First-principles data

formula; symmetry; system; method; remark; result; experiment
MgPd2Au5; Pbam; Ni substituting for Pd, 1 in 8; r2SCAN; -; "lattice constant a 5.719 Å; lattice constant b 11.45 Å; lattice constant c 4.044 Å; mean distance from the doped site to its 12 nearest neighbours 2.827 Å; change in volume per atom -0.743 %"; -
AgIn2Po3At; P1; Zn substituting for In (next to 4 Po), 1 in 8; PBEsol; -; "lattice constant a 4.491 Å; lattice constant b 7.783 Å; lattice constant c 7.921 Å; mean distance from the doped site to its 4 nearest neighbours 2.718 Å; change in volume per atom -2.019 %"; -
cesium hexafluorobromate; R3̄m; -; r2SCAN; -; "lattice constant a 5.735 Å; lattice constant c 15.52 Å"; -
C40 chromium disilicide; -; Au substituting for Si (AuSi), 1/18 substitution; r2SCAN; -; "lattice constant a 4.435 Å; lattice constant c 6.318 Å; mean distance from the doped site to its 10 nearest neighbours 2.581 Å; change in volume per atom 3.247 %"; -
TiNb₇; I4/mmm; W substituting for Nb (WNb) (site 1 of 3), 1/28 substitution; r2SCAN; -; "lattice constant a 4.662 Å; lattice constant c 13.11 Å; mean distance from the doped site to its 8 nearest neighbours 2.819 Å; change in volume per atom -0.497 %"; -
CaY₂Te₃; P3̄m1; I substituting for Te (ITe) (next to 3 Ca and 3 Y), 1/27 substitution; r2SCAN; -; "lattice constant a 4.422 Å; lattice constant c 10.74 Å; mean distance from the doped site to its 6 nearest neighbours 3.315 Å; change in volume per atom 0.226 %"; -
Nb₃Si₂; P4/mbm; Li substituting for Si (LiSi), 6.25% Li substitution; r2SCAN; -; "lattice constant a 6.740 Å; lattice constant c 3.490 Å; mean distance from the doped site to its 9 nearest neighbours 2.650 Å; change in volume per atom -0.187 %"; -
Ta₂W₂Ir; I4/mmm; -; r2SCAN; -; "lattice constant a 3.230 Å; lattice constant c 15.71 Å; density 18.68 g/cm³; mean distance to the nearest neighbour 2.758 Å; mean distance from W to its 14 nearest neighbours 2.957 Å"; -
Sn₃Ge₃Si₂; Pmm2; Tl substituting for Sn (TlSn) (next to 4 Si), 1/12 substitution; r2SCAN; -; "lattice constant a 4.149 Å; lattice constant b 4.223 Å; lattice constant c 12.09 Å; mean distance from the doped site to its 4 nearest neighbours 2.597 Å; change in volume per atom 0.063 %"; -
LaCoC₂; Amm2; -; r2SCAN; -; "lattice constant a 3.937 Å; lattice constant b 4.529 Å; lattice constant c 6.108 Å"; -
KTeOF₃; P2₁; Bi substituting for Te (BiTe), 1/4 substitution; PBEsol; -; "lattice constant a 5.969 Å; lattice constant c 7.895 Å; mean distance from the doped site to its 4 nearest neighbours 2.189 Å"; -
Na₂ZnO₂; P2₁/c; -; r2SCAN; -; "lattice constant a 7.700 Å; lattice constant b 5.950 Å; lattice constant c 5.670 Å"; -
Ti3Ni13; P-6m2; V substituting for Ti (site 1 of 2), 11.1% V; PBEsol; -; "lattice constant a 4.997 Å; lattice constant c 8.147 Å; mean distance from the doped site to its 12 nearest neighbours 2.480 Å; change in volume per atom -0.456 %"; -
W₂MnB₂; P4/mbm; -; r2SCAN; not the ground state; "lattice constant a 5.805 Å; lattice constant c 3.153 Å"; a = 5.786, c = 3.16 Å (diffraction)
LuO₂; C2/m; As substituting for O (AsO) (next to 1 O), 1/16 substitution; HSE06; -; "lattice constant a 6.867 Å; lattice constant b 3.605 Å; lattice constant c 6.309 Å; mean distance from the doped site to its nearest neighbour 1.753 Å; change in volume per atom 6.075 %"; -
delafossite copper gallium oxide; -; Nb substituting for Ga (NbGa), 14.3% Nb substitution; PBEsol; -; "lattice constant a 3.023 Å; lattice constant c 17.08 Å; mean distance from the doped site to its 6 nearest neighbours 2.097 Å; change in volume per atom 3.445 %"; -
Cu₂HgSiS₄; Pmn2₁; Cr substituting for Si (CrSi), 1/4 substitution; r2SCAN; -; "lattice constant a 7.624 Å; lattice constant b 6.461 Å; lattice constant c 6.273 Å; mean distance from the doped site to its 4 nearest neighbours 2.219 Å; change in volume per atom 0.503 %"; -
TiNiAl₅; R3m; Zr substituting for Ti (ZrTi), 1/4 substitution; r2SCAN; -; "lattice constant a 2.865 Å; lattice constant c 45.40 Å; mean distance from the doped site to its 12 nearest neighbours 2.879 Å; change in volume per atom 1.723 %"; -
theta-tantalum nitride; P6̄m2; Al substituting for Ta (AlTa), 1/18 substitution; r2SCAN; -; "lattice constant a 2.932 Å; lattice constant c 2.875 Å; mean distance from the doped site to its 6 nearest neighbours 2.225 Å; change in volume per atom -0.602 %"; -
RuCo₅Al₆; C2/m; Ni substituting for Co (NiCo) (site 1 of 3), 1/15 substitution; r2SCAN; -; "lattice constant a 4.042 Å; lattice constant b 12.13 Å; lattice constant c 5.705 Å; mean distance from the doped site to its 8 nearest neighbours 2.493 Å; change in volume per atom 0.187 %"; -
Ba₂SnBiO₆; Fm3̄m; Fe substituting for Bi (FeBi), 1/4 substitution; r2SCAN; -; "lattice constant a 8.401 Å; mean distance from the doped site to its 6 nearest neighbours 2.090 Å; change in volume per atom -3.911 %"; -
YCuOSe; P4/nmm; Ni substituting for Cu, 1 in 8; r2SCAN; -; "lattice constant a 3.869 Å; lattice constant c 8.719 Å; mean distance from the doped site to its 8 nearest neighbours 2.605 Å; change in volume per atom -0.341 %"; -
Sn₂S₃Te; P3m1; -; r²SCAN+D3(BJ); -; "lattice constant a 3.755 Å; lattice constant c 12.38 Å"; -
Ca2CoCuN2; Pmmm; Ir substituting for Co, 1 in 4; r2SCAN; -; "lattice constant a 3.576 Å; lattice constant b 3.695 Å; lattice constant c 6.921 Å; mean distance from the doped site to its 2 nearest neighbours 1.868 Å; change in volume per atom 1.409 %"; -